Simulation summary

- BiTiLa2O6 [P4/mmm]: DFT (PBE) atomic volume 15.1 Å^3/atom
- Li2Ba [P6/mmm]: DFT (PBE) atomic volume 37.6 Å^3/atom
- MnO2 [P42nm], +0.5% uniaxial strain along [110]: DFT (PBE) atomic volume 9.4 Å^3/atom; vs expt.: unstrained MnO2 (P42/mnm): volume = 9.25 Å³/atom (diffraction)
- YGe2 [P6/mmm]: BLYP atomic volume 23.5 Å^3/atom
- antiperovskite GaCr3N [Pm-3m], -1% biaxial strain in the (001) plane: DFT (PBEsol) atomic volume 10.6 Å^3/atom
- NbTaP2 [Pmm2], -2% biaxial strain in the (001) plane: DFT (PBEsol) atomic volume 15.2 Å^3/atom
- PtNbSi [F-43m], at 16 GPa: DFT (PBE) atomic volume 16.7 Å^3/atom; vs expt.: PtNbSi (Pnma) at ambient pressure: volume = 15.00 Å³/atom (diffraction)
- AlScO3 [R32], +1.5% uniaxial strain along [0001]: rigid-ion Morse (force field) atomic volume 10.2 Å^3/atom; vs expt.: unstrained AlScO3 (Pnma): volume = 9.30 Å³/atom (diffraction)
- ScGa3O6 [Cm], +0.8% biaxial strain in the (001) plane: DFT (PBEsol) atomic volume 10.6 Å^3/atom
- NaCsSe [F-43m]: SCAN atomic volume 40.3 Å^3/atom; vs expt.: NaCsSe (P4/nmm): volume = 33.56 Å³/atom (diffraction)
- Cr4MgSe8 [R3m]: MACE-MPA-0 (machine-learned potential) (remark: doubtful) atomic volume 21.8 Å^3/atom
- AlB5N6 [P-62m], -1.5% uniaxial strain along [1-100]: rev-vdW-DF2 atomic volume 9.5 Å^3/atom